Calculated properties

formula	symmetry	system	theory	computed bandgap [eV]	observed
NaCl-type barium sulfide	-	-	GW (G₀W₀@PBEsol)	3.3	optical gap 3.88 eV (at an unstated temperature)
wurtzite zinc sulfide	-	-	GW (G₀W₀@PBE)	3.4	band gap 3.87 eV
NaSr	#221	-	DFT-r2SCAN	0.0	-
CGeTi₂ MAX phase	-	at a pressure of 12 GPa	vdW-DF-cx	0.0	CGeTi2 (P63/mmc) at ambient pressure: band gap 0 eV (a metal, no gap)
magnesium germanium nitride	#166	-	HSE06@PBE	3.6	MgGeN2 (Pna21): band gap 4.28 eV (film, optical transmittance)
argutite (germanium dioxide)	-	-3.6% biaxial strain parallel to (001)	DFT-HSE06	4.0	unstrained GeO2 (rutile, P42/mnm): band gap 4.68 eV (10 K, optical absorption)
ordered Ga₀.₅Al₁.₅NAs	#115	-	WC	0.4	-
3R-calcium disilicide	-	-2.4% strain applied along the [11̄00] axis	DFT-PBE	0.0	unstrained CaSi2 (3-layer polytype, R-3m): band gap 0 eV (metallic, no gap)
ordered Hf₀.₇₅Ti₀.₂₅H₂	#139	-	TPSS	0.0	-
AuIn₂	#225	at a pressure of 1 GPa	LAK	0.0	AuIn2 (Fm-3m) at ambient pressure: band gap 0 eV (a metal, no gap)
germanium carbide	#166	+2.4% biaxial strain parallel to (0001)	HSE06@PBE	1.4	-
ordered Mg₀.₅Cd₀.₅Se	#166	-	DFT-PBEsol	0.5	-
Li4SeS	P4/mmm	-	PBE0@PBE	4.5	-
CaSSe₄	#63	-	HSE06+D3(BJ)	0.0	-
wurtzite aluminum arsenide	-	-	GW (G₀W₀@PBE)	2.4	AlAs (zinc blende, F-43m): band gap 2.15 eV (300 K, indirect)
NiAs-type magnesium selenide	-	-	DFT-PBE	2.3	MgSe (zinc blende, F-43m): band gap 4.05 eV (300 K)
C15 Ir₂Sr	-	-1.5% biaxial strain parallel to (001)	rVV10	0.0	unstrained Ir2Sr (Laves, Fd-3m): band gap 0 eV (a metal, no gap)
Ga₂InN₃	#156	-	DFT (LDA)	0.5	-
rock-salt barium oxide	-	at a pressure of 1.5 GPa	HSE06@PBE	3.3	BaO (cubic, Fm-3m) at ambient pressure: band gap 3.8 eV (300 K)
CuMo₂Pt	#99	-	DFT-PBE	0.0	-
LaN₂	#225	-	rSCAN	0.0	-
AsLiMg	#216	-	GW (G₀W₀@PBEsol)	2.0	-
Ge₂SrZn₂	#139	-	RPBE	0.0	band gap 0 eV (metallic, no gap)
sulvanite copper niobium sulfide	#215	-	DFT-HSE06	2.7	-